DFT results

We ran GGA-PBEsol on Ta₂O₅ (space group C2/m, no. 12) (at 6 GPa) and found that its volume is 13.0 Å^3/atom. When Ta2O5 (Pmmm) at ambient pressure is measured, the volume is 12.73 Å³/atom (diffraction).
We ran LDA on Ca2NF (space group I41/amd) and found that its volume is 14.5 Å^3/atom.
When CaPt₃P (space group P4mm, no. 99) is calculated with PET-MAD-S 1.6 (machine-learned potential), the volume is 17.5 Å^3/atom.
We ran r²SCAN on SiIn (space group Amm2, no. 38) and found that its volume is 21.4 Å^3/atom.
When Ge2Si (space group Imm2) (-3% uniaxial strain along [001]) is calculated with optB88-vdW, the volume is 22.6 Å^3/atom.
When InSe (space group Pnnm) is calculated with GGA-PBEsol (remark: doubtful: it relaxed to a cell whose proportions differ from the given one's by over 8%), the volume is 25.5 Å^3/atom.
When Mo₂ReSSe₅ (space group Cm, no. 8) ((001) plane strained biaxially by -1.6%) is calculated with r2SCAN+D3(BJ), the volume is 19.4 Å^3/atom.
When SiC (space group P3m1, no. 156) is calculated with r²SCAN, the volume is 10.3 Å^3/atom. Experiment gives SiC (R3m) a volume of 10.36 Å³/atom (diffraction).
When NaTlAg₂Te₂ (space group P3̄m1, no. 164) is calculated with TM, the volume is 26.3 Å^3/atom.
When YPd₂Al₃ (space group P6/mmm, no. 191) ((101̄0) plane strained biaxially by +1.5%) is calculated with HISS, the volume is 17.8 Å^3/atom.
We ran TM on CaMgGa2Al (space group F222) and found that its volume is 20.3 Å^3/atom.
When Rh₅Zn (space group P4/mmm, no. 123) ((001) plane strained biaxially by +1.6%) is calculated with LDA, the volume is 13.4 Å^3/atom.
We ran PET-MAD-S 1.6 (machine-learned potential) on YPb₂ (space group Cmcm, no. 63) ((100) plane strained biaxially by -0.75%) and found that its volume is 28.5 Å^3/atom. As measured, unstrained YPb2 (Cmcm) has a volume of 27.77 Å³/atom (diffraction).
When Nb₂Mo (space group P4/mmm, no. 123) is calculated with GGA-PBEsol, the volume is 16.7 Å^3/atom.
We ran PET-OMAD-S (machine-learned potential) on SrLa₂O₂F₄ (space group I4/mmm, no. 139) and found that its volume is 14.9 Å^3/atom.
When Pd₄Au₃Al (space group I4/mmm, no. 139) is calculated with r²SCAN, the volume is 15.7 Å^3/atom.
We ran Stillinger-Weber (force field) on HgCdSe2 (space group Pmc21) and found that its volume is 27.9 Å^3/atom.
When fct FePt (at 6 GPa) is calculated with MEAM (force field), the volume is 13.0 Å^3/atom. In experiments on FePt (P4/mmm) at ambient pressure, the volume is 13.80 Å³/atom (diffraction).
When CuGa3As2Se2 (space group P-4m2) (at 4.5 GPa) is calculated with PET-MAD-S 1.6 (machine-learned potential), the volume is 21.1 Å^3/atom.
When NbVN₂ (space group P3m1, no. 156) is calculated with GGA-PBEsol, the volume is 11.6 Å^3/atom.
We ran SevenNet-0 (machine-learned potential) on CsCu₂BiCl₆ (space group R3̄, no. 148) and found that its volume is 34.0 Å^3/atom.
When B1 RbCl is calculated with LDA, the volume is 32.6 Å^3/atom. In experiments on it, the volume is 35.60 Å³/atom (diffraction).
When Sn₅PbSi₄Ge₂ (space group P1, no. 1) is calculated with GGA-PBEsol, the volume is 27.7 Å^3/atom.
We ran rVV10 on SnSTe (space group C2/m, no. 12) ((100) plane strained biaxially by +0.8%) and found that its volume is 29.5 Å^3/atom.
We ran LDA on CSi₃ (space group Cm, no. 8) and found that its volume is 14.2 Å^3/atom.
When BaCa₂MgO (space group P4/mmm, no. 123) is calculated with LDA, the volume is 25.5 Å^3/atom.
We ran GGA-PBEsol on Ag₂Cu₃Al₂ (space group C2/m, no. 12) (uniaxial strain ∥ [001]: -1%) and found that its volume is 13.7 Å^3/atom.
We ran r2SCAN+D3(BJ) on Zn2Ge2PAs3 (space group C2) and found that its volume is 21.5 Å^3/atom.
We ran GGA-PBEsol on VPbO₂ (space group R3̄m, no. 166) (uniaxial strain ∥ [112̄0]: -1%) and found that its volume is 14.2 Å^3/atom.
When CrB₄ (space group Immm, no. 71) ((001) plane strained biaxially by +1.6%) is calculated with GGA-PBEsol, the volume is 7.5 Å^3/atom. In the lab, unstrained CrB4 (Immm) shows a volume of 7.48 Å³/atom (293 K, diffraction).
When ordered Ga₀.₆Al₀.₄As (space group I4̄m2, no. 119) is calculated with LDA, the volume is 22.3 Å^3/atom.
When rutile-type IrO₂ is calculated with r2SCAN+SOC, the volume is 10.7 Å^3/atom. Experiment gives IrO2 (P42/mnm) a volume of 10.68 Å³/atom (diffraction).